DFT results

formula  space group  case  theory  remark  result  experimental value
GaAlSe3  Cmc21, No. 36  -1.2% biaxial strain in the (010) plane  r2SCAN+D3(BJ)  -  calculated minimum direct band gap 2.393 eV  -
15R-silicon carbide  R3m, No. 160  +1.6% uniaxial strain along [1-100]  MEAM (force field)  -  E_strain 2.960 meV atom⁻¹; uniaxial tensile stress (negative in compression) 5.752 GPa  -
ZrTl2Ga  I4/mmm, No. 139  -  RPA@r2SCAN  -  ΔH_f -0.07 eV per atom  -
Co3Ni7  C2/m, No. 12  -  EAM (force field)  -  lowest zone-center optical phonon frequency (negative if imaginary) 110.2 1/cm  -
c-hafnium dioxide  -  -  MACE-MPA-0 (machine-learned potential)  -  ΔH_f -3.66 eV per atom  HfO2 (phase not stated): formation enthalpy = -271 kcal/mol (298 K)
MnFe5Pd2  Pmmm, No. 47  +2% biaxial strain in the (001) plane, other dimensions held  PBEsol  -  magnetic moment per atom 2.25 Bohr magnetons per atom  -
CoN (cobalt mononitride)  F-43m, No. 216  -2% biaxial strain in the (110) plane  PBEsol  -  electronic DOS in a window of about ±0.2 eV centered on the Fermi energy 0.704 states/eV per atom; ⟨v_F⟩ 4.990 10⁵ m/s; E_strain 6.514 meV atom⁻¹; mean in-plane stress σ_∥ (positive = tensile) -5.205 GPa  -
NaLiZnS2  P3m1, No. 156  -  BLYP+D3  -  direction-averaged hole mass m_h (harmonic mean) 0.760 m_0  -
WRu6Ti5  Cmmm  -  r2SCAN  -  electronic DOS in a window of about ±0.4 eV centered on the Fermi energy 0.674 states/eV per atom; shear modulus (VRH average) 115.8 GPa; VRH-averaged elastic modulus E 300.1 GPa; Voigt-Reuss-Hill Poisson ratio ν_VRH 0.295; v_L (polycrystal) 6.364 km/s; polycrystalline transverse sound velocity 3.430 km/s  -
ReW3O12  Im-3m, No. 229  on the lattice of U3ReO12  HSE06  -  electronic DOS in a window of about ±0.4 eV centered on the Fermi energy 0.146 states/eV per atom  -
LaScO3 (lanthanum scandate)  R-3c, No. 167  on the lattice of LaAlO3  PBEsol  -  direction-averaged hole mass m_h (harmonic mean) 0.762 m_0  -
Ti2Cr2CN3  Cmm2, No. 35  +1.5% uniaxial strain along [001]  r2SCAN  -  unit-cell edge length a 4.209 Å; cell length b 4.210 Å; lattice parameter c 8.504 Å; crystallographic density D_x 5.592 g/cc; mean nearest-neighbour (NN) spacing 2.065 Å; minimum distance from Cr to its nearest neighbors 2.028 Å  -
CuGa2SbS2  I-4m2, No. 119  -  PBEsol  -  calculated band gap 0.00 eV  -
Cu2SiSeS2  Cc, No. 9  -  SOGGA  -  conduction-band effective mass 0.17 m_0  -
C4H4I2  P-1, No. 2  -  MS-PBEl  doubtful  direction-averaged hole mass m_h (harmonic mean) 3.118 m_0  -
Cs2YBiS4  P2/m  -  HSE06  -  calculated band gap 2.63 eV  -
Ru5Pt2Si2Ge2  P3m1, No. 156  -  PET-OMat-S (machine-learned potential)  without LO-TO splitting  highest optical phonon frequency at Γ 335 1/cm  -
Cs2LiCrH6  P-3m1, No. 164  -  MS2  -  conduction-band effective mass 1.20 m_0  -
AlB4N5  Imm2  -  PBEsol  -  lowest zone-center optical phonon frequency (negative if imaginary) 292.5 1/cm; optical absorption threshold at 10 per micron 6.789 eV; optical reflectivity at a wavelength of 589 nm 14.41 %; real part of the complex refractive index at 589 nm 2.224; extinction coefficient κ (λ = 589 nm) 0.000; real part of the complex refractive index at 193 nm 2.690  -
ordered Sn0.5Ge0.5Se0.125S0.125Te0.75  P-1, No. 2  -1.2% biaxial strain in the (001) plane  r2SCAN  -  first-shell S bond distance (max.) 3.157 Å; relative change in the (001) interplanar spacing 0.675 %  -
ZnAl2GeO6  P4/mmm, No. 123  -  LAK  -  electronic DOS in a window of about ±0.2 eV centered on the Fermi energy 0.161 states/eV per atom  -
Y4AuHg  P4/mmm, No. 123  -  HSE06  -  electronic DOS in a window of about ±0.2 eV centered on the Fermi energy 1.071 states/eV per atom  -
Hf2PdNiSi4  Pm, No. 6  -  r2SCAN  -  volume per atom 15.5 Å³ per atom  -
SrSnO3  Imma  at 10 GPa  r2SCAN  -  volume per atom 12.6 Å³ per atom  SrSnO3 (Pnma) at ambient pressure: volume = 13.07 Å³/atom (diffraction)